Computed values

With PET-OMat-S (machine-learned potential), we obtain for SrCaIr2In8 (space group Pmm2) a volume of 24.3 Å³/atom.

Calculations on C5H5ClIAs (space group P21/m) (at a pressure of 2 GPa) with r²SCAN+D3(BJ) yield a volume of 14.0 Å³/atom.

Calculations on HSbSe2 (space group C2/m) with LDA yield a volume of 21.4 Å³/atom.

Calculations on NaYZn2Ga2 (space group P-3m1) with r²SCAN yield a volume of 20.4 Å³/atom.

Calculations on SrZrTeO6 (space group P312) (at a pressure of 6 GPa) with TPSS yield a volume of 14.3 Å³/atom.

Calculations on CoCuO4 (space group I41md) (at 16 GPa) with MACE-MPA-0 (machine-learned potential) yield a volume of 8.8 Å³/atom.

With GGA-PBEsol, we obtain for Cd4GeSTe4 (space group I4mm) a volume of 26.7 Å³/atom.

With rev-vdW-DF2, we obtain for CH2N4 (space group P1) a volume of 10.2 Å³/atom.

Calculations on Sn3S4Te2 (space group P3m1) with rev-vdW-DF2 yield a volume of 25.7 Å³/atom.

Calculations on TaW3Ir2 (space group Cmmm) with optPBE-vdW yield a volume of 16.1 Å³/atom.

Calculations on NaCuMnSe2 (space group Cm) (+0.8% biaxial strain parallel to (001)) with r²SCAN yield a volume of 20.9 Å³/atom.

Calculations on MoP2 (space group Cmc21) with GGA-PBEsol yield a volume of 14.4 Å³/atom.

With GGA-PBEsol, we obtain for Zr4N2O5 (space group I4cm) (-2% biaxial strain parallel to (110)) a volume of 11.5 Å³/atom.

Calculations on La2NiCdO6 (space group R3) (R3 order with 71% unlike pairs) with GGA-PBEsol yield a volume of 13.0 Å³/atom.

With GGA-PBEsol, we obtain for cubic SrSnO3 a volume of 13.4 Å³/atom. Experimentally, SrSnO3 (Pnma) has a volume of 13.13 Å³/atom (diffraction).

With r²SCAN, we obtain for Mo3Co3Ni2 (space group Pmm2) (remark: doubtful) a volume of 12.6 Å³/atom.

Calculations on InB2N3 (space group P63/m) with rVV10 yield a volume of 11.5 Å³/atom.

Calculations on KRb3Li4Te4 (space group Amm2) with GGA-PBEsol yield a volume of 30.9 Å³/atom.

Calculations on β-TeO3 with GGA-PBEsol yield a volume of 11.7 Å³/atom. Experimentally, it has a volume of 11.27 Å³/atom (diffraction).

With GGA-PBEsol, we obtain for CoAu3In3Sn (space group Pmm2) (ferromagnetic (001) planes stacked antiferromagnetically) a volume of 19.4 Å³/atom.

Calculations on PdCu15 (space group P-6m2) with EAM (force field) yield a volume of 12.2 Å³/atom.

With r²SCAN, we obtain for Sn5S2SeTe2 (space group I4mm) (at a pressure of 2 GPa) a volume of 27.8 Å³/atom.

With mBEEF, we obtain for KNa4Cl5 (space group Immm) a volume of 24.0 Å³/atom.

Calculations on HgCl2 (space group P-3m1) with HSE06+D3 (remark: doubtful: two programs disagree under rev-vdW-DF2) yield a volume of 26.4 Å³/atom. Experiment gives HgCl2 (Pnma) a volume of 27.37 Å³/atom (diffraction).